Computed values

compound	space group	case	theory	remark	result	observed
rock salt VN	-	on the lattice of TiN	PBEsol	doubtful: the cell's symmetry or starting geometry may have kept it from a lower structure	elastic modulus C44 124.2 GPa	VN (Fm-3m): C44 133 GPa (film, line-focus acoustic microscopy)
O6 Si1 Sn1 Zn2	No. 146	-	SevenNet-l3i5 (machine-learned potential)	-	elastic modulus C44 10.78 GPa; isotropic Poisson ratio (VRH) 0.386	-
In1 Li1	No. 221	on the lattice of LiPb	revPBE+D3(BJ)	-	elastic modulus C44 29.22 GPa; isotropic Poisson ratio (VRH) 0.192	-
PdNi5GeSi5	Pmm2	-	MACE-MPA-0 (machine-learned potential)	doubtful	elastic modulus C44 80.56 GPa; isotropic Poisson ratio (VRH) 0.338	-
Hg2SSe	P3m1	-	Stillinger-Weber (force field)	-	elastic modulus C44 19.19 GPa	-
Al2 Ca1 Hf1 O6	No. 123	-	MACE-MPA-0 (machine-learned potential)	-	elastic modulus C44 121.4 GPa; isotropic Poisson ratio (VRH) 0.244; vL (polycrystal) 7.514 km s⁻¹; polycrystalline shear wave velocity 4.371 km s⁻¹; elastic-constant Debye temperature TD 670.7 K	-
Ni1 Si2	No. 225	-	PBE	-	elastic modulus C44 68.67 GPa	-
Ba4 O5 Sr1	No. 139	-	rigid-ion Morse (force field)	-	elastic modulus C44 18.58 GPa	-
chalcopyrite CdSnAs2	-	-	LDA	doubtful	elastic modulus C44 34.59 GPa; isotropic Poisson ratio (VRH) 0.304; vL (polycrystal) 4.022 km s⁻¹; polycrystalline shear wave velocity 2.135 km s⁻¹; elastic-constant Debye temperature TD 236.3 K	transverse speed of sound 2.06 km/s, Debye temperature 234 K (chalcopyrite, calorimetric, 0 K value, low-temperature specific heat)
alpha-W	-	-	PBEsol	-	elastic modulus C44 149.6 GPa	C44 160 GPa (bcc)
Cd1 O6 Si2 Zn1	No. 146	-	MACE-MPA-0 (machine-learned potential)	-	elastic modulus C44 26.69 GPa; isotropic Poisson ratio (VRH) 0.278; vL (polycrystal) 5.904 km s⁻¹; polycrystalline shear wave velocity 3.275 km s⁻¹; elastic-constant Debye temperature TD 492.6 K	-
rock salt InP	No. 225	-	PBE	-	elastic modulus C44 26.18 GPa; isotropic Poisson ratio (VRH) 0.295; vL (polycrystal) 4.617 km s⁻¹; polycrystalline shear wave velocity 2.490 km s⁻¹; elastic-constant Debye temperature TD 298.8 K	InP (F-43m): transverse speed of sound 3.08 km/s; InP (sphalerite, F-43m): Debye temperature 424 K (200 K, calorimetric, from heat capacity at the stated temperature); InP (zincblende, F-43m): Poisson's ratio 0.369 (single crystal, 300 K, stress and transverse strain within {111} plane, from measured elastic constants, ultrasonic wave velocities), longitudinal speed of sound 5.13 km/s (300 K)
Br6 Cs1 Pb2 Rb1	No. 123	-	MACE-MPA-0+D3(BJ) (machine-learned potential)	-	elastic modulus C44 3.72 GPa	-
C1 N3 Ti4	No. 164	-	MACE-MPA-0 (machine-learned potential)	-	elastic modulus C44 121.6 GPa	-
Hf1 O6 Sn1 Zn2	No. 146	-	MACE-MPA-0+D3(BJ) (machine-learned potential)	-	elastic modulus C44 76.09 GPa; isotropic Poisson ratio (VRH) 0.271; vL (polycrystal) 5.784 km s⁻¹; polycrystalline shear wave velocity 3.241 km s⁻¹; elastic-constant Debye temperature TD 473.9 K	-
fcc Cu	-	-	r2SCAN	-	elastic modulus C44 89.70 GPa; isotropic Poisson ratio (VRH) 0.342; vL (polycrystal) 5.073 km s⁻¹; polycrystalline shear wave velocity 2.486 km s⁻¹; elastic-constant Debye temperature TD 368.4 K	C44 75.4 GPa (fcc), Poisson's ratio 0.34 (fcc, 298 K), longitudinal speed of sound 4560 m/s, transverse speed of sound 2300 m/s (fcc), Debye temperature 315 K (fcc)
Mn1 Sn2 Sr1	No. 139	-	MACE-MPA-0 (machine-learned potential)	not the ground state	elastic modulus C44 17.56 GPa; isotropic Poisson ratio (VRH) 0.305; vL (polycrystal) 3.130 km s⁻¹; polycrystalline shear wave velocity 1.657 km s⁻¹; elastic-constant Debye temperature TD 180.2 K	-
As2 Ga1 In1	No. 156	on the lattice of InGaSb2	PBEsol	-	elastic modulus C44 21.43 GPa	-
CdHgZnS3	P3m1	-	Stillinger-Weber (force field)	-	elastic modulus C44 27.25 GPa; isotropic Poisson ratio (VRH) 0.314; vL (polycrystal) 4.605 km s⁻¹; polycrystalline shear wave velocity 2.399 km s⁻¹; elastic-constant Debye temperature TD 280.6 K	-
Al3 As5 Ga2	No. 160	-	PET-OMAD-S (machine-learned potential)	-	elastic modulus C44 32.17 GPa; isotropic Poisson ratio (VRH) 0.265; hardness (Vickers, empirical estimate) 5.539 GPa; vL (polycrystal) 5.148 km s⁻¹; polycrystalline shear wave velocity 2.912 km s⁻¹; elastic-constant Debye temperature TD 339.8 K	-
C2 Nb1 Si1	No. 156	-	PET-OMAD-S (machine-learned potential)	-	elastic modulus C44 37.63 GPa	-
Hg2Zn5S6Te	R3m	-	SevenNet-l3i5 (machine-learned potential)	-	elastic modulus C44 15.57 GPa; isotropic Poisson ratio (VRH) 0.358; vL (polycrystal) 3.928 km s⁻¹; polycrystalline shear wave velocity 1.848 km s⁻¹; elastic-constant Debye temperature TD 216.5 K	-
Ge1 S1 Se1	No. 156	-	PBE+D3(BJ)	-	elastic modulus C44 10.98 GPa	-
Au1 Cs5 Sb2	No. 166	-	MACE-MPA-0 (machine-learned potential)	-	elastic modulus C44 3.00 GPa; isotropic Poisson ratio (VRH) 0.324; vL (polycrystal) 2.132 km s⁻¹; polycrystalline shear wave velocity 1.088 km s⁻¹; elastic-constant Debye temperature TD 101.1 K	-
CsCl-type MgAu	-	-	PBEsol	-	elastic modulus C44 58.62 GPa; direction-averaged Drude plasma frequency 8.854 eV; orientationally averaged ρλ figure of merit 8.677 10⁻¹⁶ Ω m²; isotropic Poisson ratio (VRH) 0.344	-
Ca1 Co1 Ni1 P2	No. 119	-	MACE-MPA-0 (machine-learned potential)	-	elastic modulus C44 70.52 GPa	-
Al2 As1 Sb1	No. 156	-	SevenNet-0 (machine-learned potential)	-	elastic modulus C44 21.76 GPa	-
Ga1 In1 N2	No. 156	-	GFN1-xTB (tight binding)	-	elastic modulus C44 31.31 GPa; isotropic Poisson ratio (VRH) 0.309; hardness (Vickers, empirical estimate) 5.688 GPa; vL (polycrystal) 4.812 km s⁻¹; polycrystalline shear wave velocity 2.529 km s⁻¹; elastic-constant Debye temperature TD 341.5 K	-
Cd1 Mg1 Te4 Zn2	No. 156	-	SevenNet-l3i5 (machine-learned potential)	-	elastic modulus C44 13.01 GPa	-
Hf1 N5 Nb4	No. 87	-	PET-OMAD-S (machine-learned potential)	-	elastic modulus C44 88.00 GPa	-
LiCoGa2	Fm-3m	-	r2SCAN	-	elastic modulus C44 103.3 GPa; isotropic Poisson ratio (VRH) 0.291; vL (polycrystal) 5.407 km s⁻¹; polycrystalline shear wave velocity 2.935 km s⁻¹; elastic-constant Debye temperature TD 421.8 K	-
Ga1 Li3	No. 225	-	PBE+D3	-	elastic modulus C44 34.25 GPa; isotropic Poisson ratio (VRH) 0.243	-